Simulation summary

Li$_5$OP (Pnma) by the RPA on the volume (on PBEsol's orbitals) => V$_{RPA}$ 11.55 A^3/atom
Li2MgF4 (Imma) by the RPA on the volume (on PBEsol's orbitals) => V$_{RPA}$ 10.06 A^3/atom
LiCuO2 (C2/m) by the RPA on the volume (on PBEsol's orbitals) => V$_{RPA}$ 9.43 A^3/atom
BaThAt6 (#148) by the RPA on the volume (on PBEsol's orbitals) => V$_{RPA}$ 50.83 A^3/atom
AgAt$_2$Fr (P4/nmm) by the RPA on the volume (on PBEsol's orbitals) => V$_{RPA}$ 44.93 A^3/atom
Li$_{14}$O$_{13}$Si$_3$ (C2) by the RPA on the volume (on PBEsol's orbitals) => V$_{RPA}$ 9.28 A^3/atom
Be$_2$PdS$_3$ (P$\bar{4}$m2) by the RPA on the volume (on PBEsol's orbitals) => V$_{RPA}$ 15.70 A^3/atom
Ca$_2$N$_3$P (Cmce) by the RPA on the volume (on PBEsol's orbitals) => V$_{RPA}$ 12.59 A^3/atom
At$_2$CsRb (R$\bar{3}$m) by the RPA on the volume (on PBEsol's orbitals) => V$_{RPA}$ 56.09 A^3/atom
CsSn$_2$Te$_6$Tl (P1) by the RPA on the volume (on PBEsol's orbitals) => V$_{RPA}$ 42.59 A^3/atom
antifluorite Na$_2$O by the RPA on the volume (on PBEsol's orbitals) => V$_{RPA}$ 14.11 A^3/atom [lab value: volume 14.25 Å³/atom (diffraction)]
cubic Rb3Sb (Fm-3m) by the RPA on the volume (on PBEsol's orbitals) => V$_{RPA}$ 41.84 A^3/atom